InAl7N8 in Cm, neutral In interstitial, 32-atom cell by DFT-PBEsol -> computed maximum bandgap in the neighbourhood of the Fermi energy 1.463 eV, computed E_gap (HOMO-LUMO) 0.000 eV
Rb₂CdNiF₆ in Fm3̄m by DFT-HSE06 (remark: not the ground state) -> computed maximum bandgap in the neighbourhood of the Fermi energy 5.402 eV, computed E_gap (HOMO-LUMO) 5.402 eV, largest local spin magnetic moment μ_spin 1.798 μ_B
LiNbO3-type NiTiO₃, Ni-site Cu, 1 out of 8 by r²SCAN+rVV10 (remark: not the ground state; doubtful: the cell isn't fully relaxed) -> computed maximum bandgap in the neighbourhood of the Fermi energy 1.518 eV, computed E_gap (HOMO-LUMO) 0.000 eV
Ra2ZrSnO6 in Fm-3m, K substituting for Ra, 1 in 8 by DFT-PBEsol -> computed maximum bandgap in the neighbourhood of the Fermi energy 3.849 eV, computed E_gap (HOMO-LUMO) 0.000 eV
CaLa₂Se₄ in P2/m, neutral La vacancy (site 2 of 2), 28-site supercell by DFT-r2SCAN -> computed maximum bandgap in the neighbourhood of the Fermi energy 1.873 eV, computed E_gap (HOMO-LUMO) 0.000 eV
beta-Si₃N₄ in P6₃/m by PBEsol+SOC -> computed maximum bandgap in the neighbourhood of the Fermi energy 4.190 eV, computed E_gap (HOMO-LUMO) 4.190 eV; vs expt.: Si3N4 (amorphous): band gap = 5.0 eV (298 K)
LiNb₃O₈ in Cmcm, Li-site Pb, 1 out of 4 by DFT-HSE06 -> computed maximum bandgap in the neighbourhood of the Fermi energy 3.716 eV, computed E_gap (HOMO-LUMO) 0.000 eV; vs expt.: undoped LiNb3O8 (P21/c): band gap = 3.89 eV (powder, optical absorption edge)
Ba₂LaTaO₆ in C2/m by HLE16 -> computed maximum bandgap in the neighbourhood of the Fermi energy 2.558 eV, computed E_gap (HOMO-LUMO) 2.558 eV
Hf₄ZrS₆Se₄ in P3m1, neutral Se-on-S antisite defect (site 1 of 6), 45-site supercell by rVV10 -> computed maximum bandgap in the neighbourhood of the Fermi energy 0.580 eV, computed E_gap (HOMO-LUMO) 0.580 eV
ScAlO3 perovskite in Pnma, Sn substituting for Sc, 1 in 8 by BEEF-vdW -> computed maximum bandgap in the neighbourhood of the Fermi energy 2.701 eV, computed E_gap (HOMO-LUMO) 0.158 eV
CsNaPtAs₂ in C2/c, neutral As vacancy, 30-site supercell by SOGGA11 (remark: doubtful: the moment doesn't fit the electron count, so bands are partly filled on this k-mesh) -> computed maximum bandgap in the neighbourhood of the Fermi energy 0.311 eV, computed E_gap (HOMO-LUMO) 0.000 eV
Ga₅AlP₅As in P1, P-site Te (site 5 of 5), 1 out of 10 by DFT-HSE06 -> computed maximum bandgap in the neighbourhood of the Fermi energy 0.688 eV, computed E_gap (HOMO-LUMO) 0.000 eV
HgZn2SeTe2 in P3m1, Cd substituting for Zn (site 2 of 4), 1 in 12 by DFT-HSE06 -> computed maximum bandgap in the neighbourhood of the Fermi energy 0.454 eV, computed E_gap (HOMO-LUMO) 0.454 eV
AuCuSeS₃ in P2₁/m, Se-site Ga, x_Ga = 25% by DFT-r2SCAN -> computed maximum bandgap in the neighbourhood of the Fermi energy 0.455 eV, computed E_gap (HOMO-LUMO) 0.000 eV
double perovskite MgLa₂TiO₆, O-site C (site 3 of 3), 1 out of 24 by DFT-PBEsol (remark: doubtful) -> computed maximum bandgap in the neighbourhood of the Fermi energy 1.096 eV
GaAl5As4Sb2 in P3m1, neutral Sb-on-As antisite (site 3 of 4), 48-atom cell by HISS -> computed maximum bandgap in the neighbourhood of the Fermi energy 0.891 eV, computed E_gap (HOMO-LUMO) 0.891 eV